DFT results

Q: What does r²SCAN+rVV10 give for In3N2Y9 (P-3m1, #164)?
A: The bulk modulus B is 73 GPa.

Q: What does r²SCAN+rVV10 give for BeSe2Zn (I-42d, #122)?
A: The bulk modulus B is 74 GPa.

Task: estimate the r2SCAN result for BiPtSb (P213, #198).
Answer: bulk modulus B 103 GPa

Q: What does PBEsol give for CoMoP2 (P63/mmc, #194)?
A: The bulk modulus B is 233 GPa.

Q: What does r2SCAN give for Al8O14Si (Pmc21, #26)?
A: The bulk modulus B is 124 GPa.

Q: What does PBEsol give for Sc3OsC4 (Immm)?
A: The bulk modulus B is 206 GPa.

Q: What does r²SCAN+rVV10 give for C2CaF6O6S2 (R-3, #148)?
A: The bulk modulus B is 9 GPa.

Q: What does r2SCAN give for Cu3Li2Pd3 (Pmmm, #47)?
A: The bulk modulus B is 125 GPa.

Experiment gives Bi2CaMg2 (P-3m1) a bulk modulus of 37 GPa (synchrotron XRD in a diamond anvil cell).
Q: What does r2SCAN give for Bi2CaMg2 (P-3m1, #164)?
A: The bulk modulus B is 39 GPa.

Task: estimate the r2SCAN result for Ir5LiSc6 (Immm, #71).
Answer: bulk modulus B 149 GPa

Task: estimate the r²SCAN+rVV10 result for Li2Se2 (P-1, #2).
Answer: bulk modulus B 31 GPa

Q: What does r²SCAN+D4 give for CdSb4Se7 (P-3m1, #164)?
A: The bulk modulus B is 35 GPa.

Task: estimate the r²SCAN+rVV10 result for I6Na2Nb (R-3, #148).
Answer: bulk modulus B 13 GPa

Q: What does r²SCAN+rVV10 give for AgBr3Pb (Cmcm, #63)?
A: The bulk modulus B is 43 GPa.

Q: What does r2SCAN give for Fe2Al3Si3 (P21/c)?
A: The bulk modulus B is 156 GPa.

Q: What does r2SCAN give for Ge2Sb2Zr5 (Cmcm, #63)?
A: The bulk modulus B is 124 GPa.

Task: estimate the r²SCAN+rVV10 result for Hg4CdS5 (I-4m2).
Answer: bulk modulus B 62 GPa

Task: estimate the r²SCAN+rVV10 result for I2Li4O (I4/mmm, #139).
Answer: bulk modulus B 24 GPa

Q: What does r²SCAN+rVV10 give for AlCuSe4Zn2 (I-4, #82)?
A: The bulk modulus B is 71 GPa.

Q: What does r²SCAN+rVV10 give for P2S6Zn2 (R-3, #148)?
A: The bulk modulus B is 36 GPa.

Task: estimate the r²SCAN+rVV10 result for In6O12W (R-3, #148).
Answer: bulk modulus B 178 GPa

Task: estimate the r2SCAN result for Ni15Sb4Ta (P4/mmm, #123).
Answer: bulk modulus B 192 GPa

Task: estimate the r²SCAN+rVV10 result for BiDyTe (P4/nmm, #129).
Answer: bulk modulus B 65 GPa

Task: estimate the r2SCAN result for pyrochlore Bi2O7Ru2.
Answer: bulk modulus B 189 GPa

Task: estimate the r2SCAN result for Sr3GaN3 (P63/m).
Answer: bulk modulus B 67 GPa

Task: estimate the r2SCAN result for CoN2OSr3 (P4/mmm, #123).
Answer: bulk modulus B 80 GPa

Q: What does r²SCAN+rVV10 give for AuGeI5 (C2/c)?
A: The bulk modulus B is 10 GPa.

Task: estimate the r²SCAN+rVV10 result for Co5Ni (P-62m, #189).
Answer: bulk modulus B 236 GPa

Task: estimate the r2SCAN result for AuPdSn2 (P-3m1, #164).
Answer: bulk modulus B 103 GPa

Task: estimate the r2SCAN result for BaCu8Si4 (I4/mcm, #140).
Answer: bulk modulus B 123 GPa

Q: What does r2SCAN give for HfTi2Ge (Cmcm)?
A: The bulk modulus B is 130 GPa.

Task: estimate the r2SCAN result for Ge2NiZr2 (C2/m, #12).
Answer: bulk modulus B 151 GPa